DFT results

Q: What does HSE give for NiAl2 (Immm) (remark: doubtful: it includes the strain energy of another functional's geometry)?
A: The formation energy per atom is -0.4 eV/atom.

Q: What does r²SCAN give for rocksalt sodium fluoride (Fm-3m) ((111) biaxial strain, ε = +3%)?
A: The a-axis lattice constant is 4.636 Å, the mass density is 2.805 g/cm^3, the ⟨d_NN⟩ is 2.318 Å, the shortest F–neighbor distance in the first coordination shell is 2.318 Å, the longest F–neighbour distance in the first coordination sphere is 2.318 Å and the out-of-plane strain ε_⊥ for the (111) orientation is -2.580 %.
Measurements on unstrained NaF (Fm-3m) find a = 4.62 Å (298 K, x-ray diffraction). Measurements on unstrained NaF (cubic, Fm-3m) find a density of 2.804 g/cm³ (single crystal, 300 K).

Task: estimate the PBEsol+D3(BJ) result for delafossite silver indium oxide (R-3m) ((11-20) biaxial strain, ε = -0.8%).
Answer: atomic volume 14 Å^3/atom
In experiments on unstrained AgInO2 (R-3m), the volume is 14.63 Å³/atom (diffraction).

Q: What does HSE give for IrSi2 (Pnnm)?
A: The calculated bandgap is 0.0 eV.

Q: What does DFT-LDA give for Al2Co3V (P4/mmm) (under uniaxial strain of +2.4% in the [001] direction)?
A: The net spin moment is 0.0 μ_B/atom.

Task: estimate the GGA-PBEsol result for AlZn2SrSi (Imm2) (lattice parameters set to CaZn2AlSi values).
Answer: ρ(300 K) 11 uOhm cm

Q: What does HSEsol give for Sn2YMg (P4/mmm)?
A: The calculated bandgap is 0.0 eV.

Task: estimate the DFT-LDA result for L12 SnPd3 ((110) biaxial strain, ε = +3%).
Answer: softest optical mode frequency at q = 0 (negative if unstable) 93.44 cm-1

Task: estimate the optB86b-vdW result for MgY5 (P-6m2) (lattice parameters set to Ca5Mg values).
Answer: electronic DOS in a window of about ±0.2 eV centered on the Fermi energy 2.271 states/eV per atom

Q: What does GGA-PBEsol give for InTlFr2Br6 (Fm-3m)?
A: The formation energy per atom is -1.4 eV/atom.

Task: estimate the r2SCAN+SOC result for CsNdS2 (R-3m).
Answer: largest atomic spin magnetic moment 2.672 Bohr magnetons and magnitude of the largest atomic orbital magnetic moment 0.580 Bohr magnetons

Q: What does r²SCAN give for reidite-type hafnium silicate ((110) biaxial strain, ε = -1.2%)?
A: The static ε_r is 14.
In the lab, unstrained HfSiO4 (amorphous) shows a static permittivity of 15.

Task: estimate the PET-OMAD-S (machine-learned potential) result for Al2GaB2Sb5 (Imm2) (remark: without LO-TO splitting).
Answer: top zone-centre optical mode 518 cm-1

Task: estimate the DFT-LDA result for beta-lead dioxide (P4_2/mnm) ((100) biaxial strain, ε = +2.4%) (remark: without LO-TO splitting).
Answer: top zone-centre optical mode 625 cm-1
Experiment gives unstrained PbO2 (P42/mnm) a highest zone-centre phonon of 653 cm⁻¹ (Raman).

Task: estimate the r²SCAN result for Sn2CaSb (P4/mmm).
Answer: atomic volume 27 Å^3/atom

Task: estimate the r²SCAN result for Ti2TaSb (P4/mmm).
Answer: ab-plane electron-phonon resistivity at 300 K 27.72 uOhm cm, phonon contribution to the c-axis resistivity at 300 K 20.23 uOhm cm, electron-phonon coupling parameter 0.297 and electron MFP at 300 K 5.805 nm